Computed values

Ce3Sc4O12 (space group R3, rhombohedral) / DFT (r2SCAN) / mass density 5.38 g cm⁻³ / energy relative to competing phases 103 meV/atom / crystal binding energy relative to isolated atoms 6.96 eV per atom
Pt2Te3 (space group R-3m, rhombohedral) / optB86b-vdW / V/N 26 A^3/atom [observed: volume = 23.54 Å³/atom (diffraction)]
Cs5Rb2Ni2F11 (space group I4/mmm) / DFT (r2SCAN) / heat of formation -2.7 eV per atom
bismuth triiodide (space group Pnma, orthorhombic) / r²SCAN+D4 / V/N 42 A^3/atom [observed: BiI3 (R-3): volume = 42.23 Å³/atom (diffraction)]
AlPO4 (space group P63) / DD-r²SCANH / computed bandgap 11.2 eV [observed: AlPO4 (phase not stated): optical gap = 8.1 eV]
Sr3Sn2O7 (space group Cmcm, orthorhombic) / hybrid DFT (HSE06) / V/N 14 A^3/atom [observed: volume = 14.12 Å³/atom (diffraction)]
CsBaSb (space group F-43m, cubic) / DFT (r2SCAN) / heat of formation -0.9 eV per atom
Nb5Cu4Si4 (space group I4/m, tetragonal) / DFT (r2SCAN) / V/N 14 A^3/atom [observed: volume = 14.38 Å³/atom (diffraction)]
Li14Si3O13 (space group C2, monoclinic) / DFT (r2SCAN) / mass density 2.35 g cm⁻³ / energy relative to competing phases 46 meV/atom / crystal binding energy relative to isolated atoms 4.88 eV per atom
Zr3O (space group Cmc21) / DFT (r2SCAN) / mass density 6.68 g cm⁻³ / energy relative to competing phases 47 meV/atom / crystal binding energy relative to isolated atoms 6.45 eV per atom / DOS at EF 0.52 per eV per atom
Lu3Ru9Be2B4 (space group P6/mmm, hexagonal) / DFT (r2SCAN) / heat of formation -0.4 eV per atom
cesium aluminum sulfate (space group P-3m1, trigonal) / DFT (r2SCAN) / V/N 15 A^3/atom